DFT results

Compound  Symmetry  System  experimental value  Theory  Remark  Result
Sn2GeSi5  Cmm2  -  -  GFN1-xTB (tight binding)  -  lowest optical phonon at the zone centre (negative if imaginary) 50.76 cm⁻¹
CdHfO3  Cmcm  -  -  DFT-PBEsol  without LO-TO splitting  highest zone-center phonon frequency 678 cm⁻¹
c-BN  -  +3.6% strain along the [001] axis, no transverse cell relaxation  BN (hexagonal (h-BN), P63/mmc): smallest direct gap = 6.4 eV (film, 300 K, photocurrent spectroscopy)  PBEsol+D3  -  theoretical smallest direct gap 8.502 eV
V4Mo  R-3m  under 16 GPa  -  DFT-PBEsol  -  volume 13 Å³ per atom
Cu2AgZn  P4/mmm  -  -  DFT-HSE06  -  formation energy 0.0 eV per atom
BaIr2O6  P-31m  -  -  LAK  -  volume 15 Å³ per atom
Mg3HgTe4  P-43m  +1.5% uniaxial strain along [001]  -  DFT-r2SCAN  -  theoretical band gap 1.5 eV
SnSi3CGe3  Pmm2  -  -  DFT-r2SCAN  -  hole mass (harmonic mean over directions) 0.138 m_e
Ti2WRh  P4/mmm  -  -  vdW-DF-cx  without LO-TO splitting  highest zone-center phonon frequency 323 cm⁻¹
InGaSSe2  Cc  -  -  SevenNet-0+D3(BJ) (machine-learned potential)  -  transverse speed of sound in a polycrystal 1.716 km/s; elastic Debye temperature 194.9 K
Mg2Zn3SeTe4  R3m  -  -  DFT-PBEsol  without LO-TO splitting  highest zone-center phonon frequency 308 cm⁻¹
α-MoB  -  -  volume = 10.23 Å³/atom (diffraction)  MACE-MPA-0 (machine-learned potential)  -  volume 10 Å³ per atom
CdIn2SiP4  I-42m  -  -  PET-OMAD-S (machine-learned potential)  -  bulk modulus 72 GPa
Ag3PS4  Pmn2_1  +0.5% (100) biaxial strain  -  DFT-r2SCAN  -  lowest optical phonon at the zone centre (negative if imaginary) 24.37 cm⁻¹; mean electronic relative permittivity 6.418; long-wavelength refractive index (mean over directions) 2.534
Ti3SnO8  C222  -  -  DFT-r2SCAN  -  highest zone-centre vibration of the computed cell 816.3 cm⁻¹; energy of mixing from TiO2 and SnO2 in the I41/amd structure 20.63 meV/atom
Cu3Al5  Fmm2  on the lattice of Ag3Al5  -  DFT-PBEsol  -  density of states within about 0.2 eV of the Fermi level 0.391 states/eV per atom